formula; symmetry; system; experiment; theory; remark; result
BiSbSe2Te; No. 11; at 2 GPa; -; PBEsol+D3(BJ); -; V/N 26.8 Å³/atom
Ag3LaSi2; No. 65; -; -; PBEsol; -; "softest optical mode frequency at q = 0 (negative if unstable) 55.11 1/cm; electron-phonon coupling strength λ 0.627; electronic MFP λe (T = 300 K) 6.227 nm"
SnCuYSe2S; No. 9; -; -; r2SCAN; -; ΔHf -1.14 eV/atom
orthorhombic WP2; -; -; volume 14.64 Å³/atom (diffraction); r²SCAN+SOC; -; V/N 14.8 Å³/atom
ordered Hf0.75Ti0.25O2; No. 12; -; -; PBEsol; without LO-TO splitting; highest phonon wavenumber at q = 0 (without LO–TO splitting) 792 1/cm
VAg2AsO6; No. 2; -; -; HISS; -; theoretical bandgap energy 3.53 eV
CdK2F6; No. 225; on the lattice of Rb2CdF6; -; MGGAC; doubtful: a missing or small moment may come from starting with too little spin, or none; density of electronic states g(E) within roughly 0.2 eV on either side of the Fermi level 0.993 states/eV per atom
CdSnSe2; No. 186; -; -; r2SCAN; doubtful: it includes the strain energy of another functional's geometry; ΔHf -0.42 eV/atom